Simulation summary

Fe2CuNi5 (space group Pmmm), +0.5% biaxial strain in the (001) plane
functional: DFT (r2SCAN)
net magnetic moment: 1.22 μB/atom

CdMnCl4, sheet, -1% uniaxial strain in its plane, at right angles to a shortest lattice vector
functional: PBE+U
net magnetic moment: 0.83 μB/atom

monoclinic VSe2O6 (space group #14)
functional: PBE+U
net magnetic moment: 0.11 μB/atom

orthorhombic Pb2TiRuO6 (space group #25), +1.6% biaxial strain in the (001) plane, other dimensions held
functional: hybrid DFT (HSE06)
net magnetic moment: 0.20 μB/atom

tetragonal Na2Ti2Sb2O (space group #139)
functional: DFT-PBE
net magnetic moment: 0.06 μB/atom

orthorhombic FeCoNi2 (space group #25), +0.5% uniaxial strain along [001]
functional: DFT (LDA)
net magnetic moment: 1.35 μB/atom

CaCu5-type YNi5
functional: AM05
net magnetic moment: 0.23 μB/atom

monoclinic Cu2CrNiO4 (space group #13)
functional: DFT (r2SCAN)
net magnetic moment: 0.50 μB/atom

orthorhombic TiVO4 (space group #31)
functional: DFT-PBE
net magnetic moment: 0.17 μB/atom

B2 VFe, -1.5% biaxial strain in the (001) plane
functional: revPBE
net magnetic moment: 0.40 μB/atom
lab value: unstrained VFe (Pm-3m): saturation moment per atom = 0.41 μB (saturation magnetisation)

monoclinic EuGaO3 (space group #12), -0.8% uniaxial strain along [100]
functional: DFT-PBEsol
net magnetic moment: 1.20 μB/atom

orthorhombic SrGd2Tl2P4 (space group #58)
functional: PBE+U
net magnetic moment: 1.55 μB/atom